hexagonal Mn5Ge3 (P63/mcm), under biaxial strain of +2.4% in the (0001) plane, other dimensions fixed by PBEsol -> mean density of states in a window of roughly ±0.4 eV centred on EF 0.759 states/eV per atom, near-EF spin polarization -8.16 %, maximum spin magnetic moment on a single atom 2.950 μB, strain energy per atom 16.76 meV atom⁻¹, average in-plane stress (σxx + σyy)/2 (tensile > 0) 8.535 GPa [measured: unstrained Mn5Ge3 (hexagonal D8_8 Mn5Si3-type, P63/mcm): ordered moment 2.6 μB (for Mn, magnetometry)]
Mn2BaGe2 (I4/mmm), ferromagnetic configuration by PBEsol -> mean density of states in a window of roughly ±0.4 eV centred on EF 0.645 states/eV per atom, near-EF spin polarization -39.59 %, maximum spin magnetic moment on a single atom 2.214 μB [measured: Mn2BaGe2 (I4/mmm): ordered moment 3.6 μB (for Mn, 2 K, neutron diffraction)]
W4RuRhAl6 (P-3m1) by PBEsol -> mean density of states in a window of roughly ±0.4 eV centred on EF 0.466 states/eV per atom
Pt2Zr2Se5Te3 (Pm), -0.8% axial strain in the [100] direction by rev-vdW-DF2 -> mean density of states in a window of roughly ±0.4 eV centred on EF 0.279 states/eV per atom, strain energy per atom 0.378 meV atom⁻¹, σ (uniaxial, tension positive) -0.598 GPa
Cr4AgCdSe8 (F-43m) by optPBE-vdW -> mean density of states in a window of roughly ±0.4 eV centred on EF 0.359 states/eV per atom, near-EF spin polarization 67.45 %, maximum spin magnetic moment on a single atom 2.939 μB
MoReS2Te2 (Cm), +2.4% shear strain between [001] and [010] by rVV10 -> mean density of states in a window of roughly ±0.4 eV centred on EF 0.305 states/eV per atom, strain energy per atom 2.251 meV atom⁻¹, σ_shear 1.337 GPa
Ge7SiC4 (P3m1) by LDA -> mean density of states in a window of roughly ±0.4 eV centred on EF 0.182 states/eV per atom
MnS2 (Fd-3m) by MS-PBEl -> mean density of states in a window of roughly ±0.4 eV centred on EF 0.123 states/eV per atom, near-EF spin polarization 10.72 %, maximum spin magnetic moment on a single atom 3.053 μB [measured: MnS2 (Pa-3): ordered moment 5 μB (for Mn, 4.2 K)]
Zn2Ag2Sr3P4 (P-3m1) by LAK -> mean density of states in a window of roughly ±0.4 eV centred on EF 0.044 states/eV per atom
CuMoTi6 (Cmmm) by SG4 -> mean density of states in a window of roughly ±0.4 eV centred on EF 1.350 states/eV per atom
NiPdNa2O4 (P2/m), all spins aligned parallel by PBEsol -> mean density of states in a window of roughly ±0.4 eV centred on EF 0.353 states/eV per atom, near-EF spin polarization 27.39 %, maximum spin magnetic moment on a single atom 1.382 μB
Sn3Np (Pm-3m) by HSE06 -> mean density of states in a window of roughly ±0.4 eV centred on EF 0.513 states/eV per atom, maximum spin magnetic moment on a single atom 3.975 μB [measured: ordered moment 0.3 μB (AuCu3 type, for Np, Mössbauer resonance)]